As measured, Na3As (hexagonal, P63/mmc) has a density of 2.328 g/cm³. r²SCAN+rVV10 predicts that Na<sub>3</sub>As [#225] has a density of 2.73 g/cm³, an energy above competing phases of 36 meV/atom and a cohesive energy of 2.12 eV/atom. r2SCAN meta-GGA predicts that LiMgIn<sub>2</sub> [#123] has a formation energy of -0.24 eV per atom. r2SCAN meta-GGA predicts that MoPt [#123] has a magnetic moment of 0.00 μB per atom. r2SCAN meta-GGA predicts that IrBe<sub>2</sub>Al [#216] has a volume of 11.5 Å³ per atom. r2SCAN meta-GGA gives NbWB<sub>4</sub> [#191] a formation energy of -0.40 eV per atom. r²SCAN+rVV10 gives CsIF [#139] a formation energy of -1.97 eV per atom. GGA-PBEsol gives ThPtGa [#189] a magnetic moment of 0.00 μB per atom. r2SCAN meta-GGA predicts that double perovskite Sr<sub>2</sub>ScSbO<sub>6</sub> [#14] has an electronic permittivity of 3.90, a lowest optical vibration at Γ of 71 cm⁻¹, a highest vibration at Γ, with the longitudinal shift of 778 cm⁻¹ and a mean frequency of the polar vibrations of 181 cm⁻¹. DD-r²SCANH with spin-orbit coupling predicts that Cs<sub>2</sub>NiCl<sub>6</sub> [#225] has an excess of the least direct gap over the band gap by DD-r2SCANH of 0.04 eV. r2SCAN meta-GGA gives LiHfPd<sub>2</sub> [#225] a formation energy of -0.60 eV per atom. r²SCAN+rVV10 predicts that CuPt-ordered InAlP2 [R3m] has a magnetic moment of 0.00 μB per atom. r2SCAN meta-GGA predicts that Cs2AlH5 [P4/mmm] has a magnetic moment of 0.00 μB per atom. HSE06 hybrid DFT gives SrS<sub>5</sub>O<sub>16</sub> [#1] a calculated band gap of 7.05 eV. r²SCAN+rVV10 predicts that CsPbF3 [R3c] has a largest coupling of a longitudinal thickness vibration of 9.1 % and a largest longitudinal piezoelectric stress coefficient of 0.75 C/m². r²SCAN+rVV10 gives BaAgP [P63/mmc] (remark: without LO-TO splitting) a highest zone-center phonon of 226 cm⁻¹. r2SCAN meta-GGA gives BaPtIn2 [Cmcm] a volume of 27.1 Å³ per atom. r2SCAN meta-GGA predicts that HgOs<sub>3</sub>O<sub>9</sub> [#164] has a density of 9.26 g/cm³, an energy above competing phases of 137 meV/atom, a cohesive energy of 4.74 eV/atom and a states at Fermi level of 0.48 per eV per atom. Experimentally, Ga2Se3 (Cc) has a band gap of 2.28 eV (optical absorption edge). HSE06 hybrid DFT gives monoclinic Ga<sub>2</sub>Se<sub>3</sub> a calculated least direct gap of 2.10 eV, a density of 4.90 g/cm³ and an energy above competing phases of -16 meV/atom. As measured, LaP3O9 (amorphous) has a refractive index of 1.6 (at 546.1 nm). r²SCAN, of the electrons alone, at long wavelengths gives LaP3O9 [C2/m] a refractive index of 1.622 and a birefringence of 0.057. r2SCAN meta-GGA gives Sr<sub>3</sub>SnS<sub>4</sub> [#160] a hole mass in the heaviest direction of 0.25 mₑ, a holes' distance to the next band at their edge of 2.61 eV, an electrons' least distance to the next band, among the states near their edge of 0.01 eV, a holes' least distance to the next band, among the states near their edge of 2.48 eV, a distance from the electrons' edge to the other spin's of 0.00 eV and a distance from the holes' edge to the other spin's of 0.00 eV. r2SCAN meta-GGA gives LuIr3B2 [P6/mmm] a density of 16.25 g/cm³, an energy above competing phases of 5 meV/atom, a cohesive energy of 7.08 eV/atom and a states at Fermi level of 0.30 per eV per atom. HSE06 hybrid DFT predicts that NbVO<sub>5</sub> [#33] has a formation energy of -2.61 eV per atom. derived from perturbation theory for the dielectric response (r²SCAN) predicts that I3Ir [C2/m] has a difference between the two largest principal indices of 0.001. r2SCAN meta-GGA gives Ba2MgUO6 [No. 225] a density of 7.12 g/cm³, an energy above competing phases of -18 meV/atom and a cohesive energy of 6.14 eV/atom. r²SCAN+rVV10, averaged at 300 K gives Y2CI2 [R-3m] a mean hole mass of 0.74 mₑ. r2SCAN meta-GGA gives antiperovskite Fe<sub>3</sub>CuN a density of 7.51 g/cm³, a cohesive energy of 4.54 eV/atom and a states at Fermi level of 0.628 per eV per atom. r2SCAN meta-GGA predicts that RuCu<sub>2</sub>AlSi [#107] has a magnetic moment of 0.00 μB per atom. r2SCAN meta-GGA gives Cs<sub>2</sub>W<sub>3</sub>O<sub>9</sub>(TeO<sub>3</sub>) [#173] an electronic permittivity of 4.09, a lowest optical vibration at Γ of 27 cm⁻¹, a highest vibration at Γ, with the longitudinal shift of 971 cm⁻¹ and a mean frequency of the polar vibrations of 107 cm⁻¹. HSE06, on the structure from r²SCAN, of the electrons alone, at long wavelengths predicts that BiZn<sub>2</sub>O<sub>2</sub>(PO<sub>4</sub>) [#62] has a birefringence in HSE06 of 0.119 and a refractive index in HSE06 of 1.901. GGA-PBE gives Y<sub>3</sub>CH<sub>2</sub>Cl<sub>2</sub> [#156] a largest atomic moment of 0.05 μB, a magnetisation of 0.03 T, a size of the spin polarisation at Fermi level of 59 % and a lead of parallel spins over the best other order of 10 meV per magnetic atom. HSE06 hybrid DFT predicts that RbMoOCl<sub>5</sub> [#44] has a calculated band gap of 1.35 eV. When TiOF (rutile, P42/mnm) is measured, the density is 4.22 g/cm³ (X-ray density, X-ray cell). r²SCAN+rVV10 gives TiOF [#14] a density of 4.03 g/cm³, an energy above competing phases of 23 meV/atom, a cohesive energy of 6.29 eV/atom and a states at Fermi level of 0.33 per eV per atom.